How well do first-principles methods describe ErNiGe2 (Immm)?

Volume
- calculated, r2SCAN: 17.11 Å³/atom
- calculated, PBE: 17.5 Å³/atom
- expt.: 17.06 Å³/atom (293 K, diffraction)